DFT results

HSE06 gives a neutral lanthanum vacancy (V<sub>La</sub>) in LaYS<sub>2</sub> (R-3m) (28-atom cell) an average DOS within approximately ±0.4 eV of the Fermi level of 0.342 states/eV per atom.
rev-vdW-DF2 gives rhombohedral CrCl3 (R-3) a largest local spin magnetic moment μ<sub>spin</sub> of 2.842 Bohr magnetons. In the lab, CrCl3 (R-3) shows an ordered moment of 2.86 μB (single crystal, for Cr, 5.5 K, single-crystal neutron diffraction).
MACE-MPA-0+D3(BJ) (machine-learned potential) gives Li<sub>2</sub>SeI<sub>6</sub> (R-3) a bulk modulus of 17 GPa.
HSE06 gives the (11-20) surface of RbK5As2 (P3m1) (5.8 Å film) a theoretical E<sub>g</sub>^dir of 0.377 eV.
PBEsol+SOC gives the PrAsO<sub>4</sub> (001) surface (I4<sub>1</sub>/a) (11.5 Å film) a largest local spin magnetic moment μ<sub>spin</sub> of 1.867 Bohr magnetons and a magnitude of the largest atomic orbital magnetic moment of 1.460 Bohr magnetons.
r²SCAN predicts that Ag<sub>5</sub>Sn (R32) has an average DOS within approximately ±0.4 eV of the Fermi level of 0.272 states/eV per atom.
PBEsol gives Pd<sub>5</sub>AuCu<sub>8</sub> (Amm2) (remark: doubtful: it relaxed to a cell whose proportions differ from the given one's by over 8%) an average volume per atom of 12.9 Å3/atom.
PBEsol gives Zr10Ga2Cd3In (Fmm2) an average volume per atom of 20.7 Å3/atom.
PBEsol predicts that Yb<sub>2</sub>GdIn<sub>3</sub> (P-3m1) has a magnetic moment per atom of 1.21 μB per atom.
LDA gives In2Ga2Te3S3 (Cm) an enthalpy of formation of -0.43 eV per atom.
PBEsol gives La2Ni4GeSi3 (P-4m2) an average DOS within approximately ±0.4 eV of the Fermi level of 0.641 states/eV per atom.
r²SCAN predicts that the (11-20) surface of In4N3As (P3m1) (3.7 Å film) has an E<sub>surf</sub> of 0.65 J m⁻².